Computed values

When InI3 [Fddd, #70] is calculated with DFT-r2SCAN, the maximum directional lattice thermal conductivity at 300 K from the Boltzmann transport equation with r2SCAN is 0.77 W/(m·K).
When Ga3In2YO9 [P6_3cm, #185] is calculated with DFT-r2SCAN, the calculated E_gap is 2.7 eV.
When the (01-13) TaY2C2 surface [P-3m1, #164] is calculated with r²SCAN+D4, the E_surf is 1.9 J/m^2.
We ran DFT-HSE06 on RuTeSe [Pca2_1, #29] and found that its calculated E_gap is 0.9 eV.
We ran r²SCAN, with independent particles on PbDy3B [Pm-3m, #221] (gap: HSE06, wavelength: 384, period: 106, width: 32, height: 158) and found that its Re(ñ) of the film at 384 nm is 3.64 and its extinction coefficient k of the film at 384 nm is 2.76.
We ran r²SCAN+rVV10 on Sn3BaS4 [Pm, #6] and found that its maximum directional lattice thermal conductivity at 300 K from the Boltzmann transport equation with r2SCAN is 1.57 W/(m·K).
When Hf5N2 [C2/c, #15] is calculated with DFT-r2SCAN, the shear modulus is 88 GPa and the elastic modulus (E) is 226 GPa.
We ran DFT-HSE06 on marcasite LiO2 [Pnnm, #58] and found that its V/N is 9 Å³/atom. In the lab, LiO2 (Pnnm) shows a volume of 9.61 Å³/atom (diffraction).
When Al2BiSb [R3m] is calculated with DFT-HSE06, the calculated minimum vertical gap between the valence and conduction bands is 1.09 eV.
We ran DFT-HSE06 on BaRe2O8 [P-3] and found that its calculated minimum vertical gap between the valence and conduction bands is 5.96 eV.
When Pt2Ba4Si [I-42d, #122] is calculated with r²SCAN+rVV10, the calculated E_gap is 0.1 eV.
When HfTa2N [P4/nmm] is calculated with DFT-r2SCAN, the volumetric mass density is 15.27 g/cm3, the E_hull (compound itself excluded from the hull) is 57 meV/atom, the energy of cohesion is 7.67 eV/atom and the density of states at the Fermi energy is 0.57 per eV per atom.